DFT results

Calculations on HoRh in Pm-3m (on the r2SCAN structure) with RPA yield an E_f of -0.89 eV per atom. In the lab, it shows a formation enthalpy of -174 kJ/mol (298 K, high temperature calorimetry).

With revPBE+D3, we obtain for stibnite Sb2S3 in Pnma a V/N of 22.6 Å^3/atom. When Sb2S3 (Pnma) is measured, the volume is 24.37 Å³/atom (diffraction).

With BLYP, we obtain for Gd(NO3)(OH)2 in P2_1, No. 4 (remark: in its own antiferromagnetic order) a net spin moment of 0.00 Bohr magnetons per atom.

Calculations on rutile ZnF2 in P4_2/mnm, No. 136 with r²SCAN+D4 yield an E_f of -2.61 eV per atom. When ZnF2 (P42/mnm) is measured, the formation enthalpy is -764.4 kJ/mol (298 K, fluorine bomb calorimetry).

With rVV10, we obtain for cubic AlSb a longitudinal wave velocity vl of 4.63 km/s, a S-wave velocity VS of 2.64 km/s and a Debye temperature θD of 278 K. When AlSb (F-43m) is measured, the longitudinal speed of sound is 4.91 km/s, the transverse speed of sound is 2.84 km/s and the Debye temperature is 292 K.

Calculations on LiNO3 in R-3c, No. 167 with r²SCAN+D3 yield an E_f of -1.06 eV per atom. Measurements on it find a formation enthalpy of -482.9 kJ/mol (298.15 K, National Bureau of Standards evaluation of thermochemical measurements).

With SCAN, we obtain for YCu2 in Imma, No. 74 an isotropic modulus of rigidity of 19.4 GPa, an aggregate Young's modulus of 54.4 GPa, an isotropic Poisson's ratio of 0.398, an elastic stiffness constant C11 of 139 GPa, an elastic stiffness constant C12 of 64.6 GPa and an elastic stiffness constant C13 of 99.5 GPa.

Calculations on α-SnSe in Pnma with PBE0 yield an isotropic modulus of rigidity of 17.5 GPa, an aggregate Young's modulus of 42.2 GPa, an isotropic Poisson's ratio of 0.210, an elastic stiffness constant C11 of 41.4 GPa, an elastic stiffness constant C12 of 8.5 GPa and an elastic stiffness constant C13 of 10.1 GPa. When SnSe (Pnma) is measured, the shear modulus is 9.7 GPa (ultrasonic pulse echo), the Young's modulus is 26.4 GPa (ultrasonic pulse echo) and the Poisson's ratio is 0.22 (α).

Calculations on rutile FeF2 in P42/mnm with optB88-vdW yield an E_f of -2.10 eV per atom. When FeF2 (P42/mnm) is measured, the formation enthalpy is -168 kcal/mol, or -2.43 eV/atom (rutile).

Calculations on BaNiF4 in Cmc2_1, No. 36 with BLYP yield a static εr of 12.8.

With r²SCANh, we obtain for Heusler Co2TiSi a unit cell dimension a of 5.713 Å. Experiment gives Co2TiSi (Fm-3m) a = 5.743 Å.

Calculations on Na2Ti6O13 in C2/m, No. 12 with SCAN yield a unit cell dimension a of 15.050 Å, a unit-cell parameter b of 3.720 Å, a length of lattice vector c of 9.184 Å and a crystallographic angle β of 98.82 deg.

With rev-vdW-DF2, we obtain for kieserite-type FeSO4·H2O a V/N of 10.1 Å^3/atom. Experimentally, it has a volume of 10.12 Å³/atom (298 K, diffraction).

With revPBE+D3, we obtain for grossular (Ca3Al2Si3O12) a calculated min. direct gap of 5.33 eV.

With r²SCANh, we obtain for Hf2SnC MAX phase in P6_3/mmc, No. 194 an elastic stiffness constant C33 of 260 GPa, an elastic stiffness constant C44 of 104 GPa and an elastic stiffness constant C66 of 91.5 GPa.

Calculations on hexagonal TiB2 with revTPSS yield an elastic stiffness constant C33 of 473 GPa, an elastic stiffness constant C44 of 286 GPa and an elastic stiffness constant C66 of 307 GPa. Measurements on it find a C33 of 440 GPa (hexagonal, single crystal, 298 K), a C44 of 250 GPa (single crystal) and a C66 of 299 GPa (single crystal, 300 K, rectangular parallelepiped resonance).